Computed values

At the rev-vdW-DF2 level, BaCaO20 in I4/mmm shows a mean atomic volume of 15.3 Å³/atom.

According to HSE06+D3(BJ), AuCl₂ in No. 64 has a mean atomic volume of 24.6 Å³/atom. In experiments on AuCl2 (P-1), the volume is 25.38 Å³/atom (diffraction).

At the HSE level, CdMg₅S₆ in No. 12 shows a mean atomic volume of 18.0 Å³/atom.

According to GGA-PBEsol, FeLaSi₂ in No. 11 has a mean atomic volume of 17.4 Å³/atom.